{"formula": "MoAgSbS", "sg": "P63mc", "xc": "r2SCAN+rVV10", "atomic volume [Å³ per atom]": 20.5}
{"formula": "BaCoPd4", "sg": "P-6m2", "case": "(11-22) surface", "xc": "DFT (PBEsol)", "work function φ [eV]": 4.03}
{"formula": "Ag6Au2Te3S", "sg": "Imm2", "xc": "HSE06 hybrid DFT", "calculated band gap [eV]": 0.84}
{"formula": "tantalum trisulphide (TaS3)", "sg": "No. 11", "case": "treated as non-magnetic", "expt.": "TaS3 (C2/m): volume = 19.46 Å³/atom (293 K, diffraction)", "xc": "r2SCAN meta-GGA", "atomic volume [Å³ per atom]": 19.6}
{"formula": "NaMnP", "sg": "No. 166", "expt.": "NaMnP (PbFCl type, P4/nmm): ordered moment = 3.65 μB (for Mn, extrapolated to 0 K)", "xc": "r2SCAN meta-GGA", "largest atom-resolved magnetic moment [Bohr magnetons]": 3.95, "magnetization [T]": 0.00, "FM stabilisation energy against the most favourable competing order [meV per magnetic atom]": -345}
{"formula": "Ca4SiO2", "sg": "No. 65", "xc": "r2SCAN meta-GGA", "net magnetic moment μ [Bohr magnetons per atom]": 0.00}
{"formula": "YScB2O6", "sg": "No. 2", "xc": "r2SCAN meta-GGA", "formation energy [eV per atom]": -3.31}
{"formula": "BiAs", "sg": "C2/m", "xc": "r2SCAN+rVV10", "formation energy [eV per atom]": 0.01}